{"compound": "AlN3P2", "space_group": "C2/m", "system": "+0.5% isotropic strain within the (001) plane", "method": "rev-vdW-DF2", "average volume per atom [Å³/atom]": 12.3}
{"compound": "C5HfNb3W", "space_group": "R3m", "system": "-0.5% isotropic strain within the (0001) plane", "method": "MACE-MPA-0 (machine-learned potential)", "average volume per atom [Å³/atom]": 11.3}
{"compound": "InGa6AlN8", "space_group": "Pm", "system": "+1% biaxial strain in the (010) plane", "method": "GFN1-xTB (tight binding)", "average volume per atom [Å³/atom]": 13.5}
{"compound": "CdPbSc4", "space_group": "P-6m2", "method": "SevenNet-0 (machine-learned potential)", "average volume per atom [Å³/atom]": 23.6}
{"compound": "BCu2GaS4", "space_group": "I-4", "method": "PBEsol", "average volume per atom [Å³/atom]": 16.0}
{"compound": "Bi2Ga4PSb", "space_group": "I-42m", "system": "P = 1.5 GPa", "method": "PBEsol", "average volume per atom [Å³/atom]": 26.8}
{"compound": "Hf2O8TiZr", "space_group": "I-42m", "system": "+1.6% uniaxial deformation along [100]", "method": "PET-OMAD-S (machine-learned potential)", "average volume per atom [Å³/atom]": 10.8}
{"compound": "SSe3TiW", "space_group": "P3m1", "method": "LDA", "average volume per atom [Å³/atom]": 19.4}
{"compound": "Hf5N5O2", "space_group": "C2/m", "system": "+0.8% isotropic strain within the (001) plane", "method": "PET-OMat-S (machine-learned potential)", "average volume per atom [Å³/atom]": 11.8}
{"compound": "CaPt5", "space_group": "P6/mmm", "method": "PBEsol", "average volume per atom [Å³/atom]": 17.8}
{"compound": "Bi3Ge4ScTe10", "space_group": "Pm", "system": "-0.75% isotropic strain within the (001) plane", "method": "r2SCAN", "average volume per atom [Å³/atom]": 32.3}
{"compound": "TiHf2C2N", "space_group": "I4mm", "system": "-3% uniaxial strain along [110]", "method": "PBEsol", "average volume per atom [Å³/atom]": 11.0}
{"compound": "Al2CdO6Si", "space_group": "P-6m2", "method": "SevenNet-l3i5 (machine-learned potential)", "remark": "doubtful: it relaxed to a cell whose proportions differ from the given one's by over 8%", "average volume per atom [Å³/atom]": 12.3}
{"compound": "Ge2Sn", "space_group": "C2/m", "system": "+1% isotropic strain within the (001) plane", "method": "PBE+D3", "average volume per atom [Å³/atom]": 28.2}
{"compound": "β-silver aluminum oxide", "system": "+2.4% isotropic strain within the (010) plane", "method": "PBEsol", "average volume per atom [Å³/atom]": 12.8, "measured": "unstrained AgAlO2 (Pna21): volume = 12.73 Å³/atom (diffraction)"}
{"compound": "Y3Mn13C2", "space_group": "P6/mmm", "method": "PBE", "average volume per atom [Å³/atom]": 13.4}
{"compound": "Mg2Cd2Te3Se", "space_group": "C2", "system": "-1.5% biaxial strain in the (001) plane", "method": "PBEsol", "average volume per atom [Å³/atom]": 31.6}
{"compound": "zinc-blende boron monophosphide", "space_group": "F-43m", "system": "+1.2% isotropic strain within the (110) plane", "method": "LDA", "average volume per atom [Å³/atom]": 11.6, "measured": "unstrained BP (F-43m): volume = 11.68 Å³/atom (diffraction)"}
{"compound": "Al4GaN6Y", "space_group": "Cm", "method": "PET-MAD-S 1.6 (machine-learned potential)", "average volume per atom [Å³/atom]": 11.7}
{"compound": "Ag2GeSe6W", "space_group": "R3", "method": "PET-OMat-S (machine-learned potential)", "average volume per atom [Å³/atom]": 23.8}
{"compound": "GeSb2Te4 (GST-124)", "space_group": "R-3m", "method": "PET-OMat-S (machine-learned potential)", "average volume per atom [Å³/atom]": 30.0}
{"compound": "Al3GaO6", "space_group": "Cm", "method": "PBEsol", "average volume per atom [Å³/atom]": 9.8}
{"compound": "CN2NbTa2", "space_group": "Pm", "method": "r2SCAN", "average volume per atom [Å³/atom]": 11.7}
{"compound": "Ge2STe", "space_group": "Cm", "method": "PW91", "average volume per atom [Å³/atom]": 24.5}
{"compound": "Cu6Nb7", "space_group": "R-3m", "method": "SevenNet-0 (machine-learned potential)", "average volume per atom [Å³/atom]": 15.2}
{"compound": "SnGe2Te3", "space_group": "I4/mmm", "system": "at 3 GPa", "method": "PET-OMat-S (machine-learned potential)", "average volume per atom [Å³/atom]": 27.4}
{"compound": "CdO3Zn2", "space_group": "Cm", "system": "+2.4% isotropic strain within the (001) plane", "method": "PBEsol", "average volume per atom [Å³/atom]": 13.5}
{"compound": "As2Ga2InP", "space_group": "P3m1", "method": "PET-OMat-S (machine-learned potential)", "average volume per atom [Å³/atom]": 24.7}
{"compound": "Al2AsGaSb2", "space_group": "P3m1", "system": "+2% isotropic strain within the (11-20) plane", "method": "PET-MAD-S 1.6 (machine-learned potential)", "average volume per atom [Å³/atom]": 27.8}
{"compound": "rock-salt KCl", "space_group": "Fm-3m", "method": "PBEsol", "average volume per atom [Å³/atom]": 30.2, "measured": "volume = 30.94 Å³/atom (diffraction)"}
{"compound": "C2SiTi", "space_group": "P6_3mc", "system": "P = 4 GPa", "method": "LDA", "average volume per atom [Å³/atom]": 11.1}
{"compound": "Ge2Sb2Te5", "space_group": "Cm", "method": "PBE", "average volume per atom [Å³/atom]": 31.9}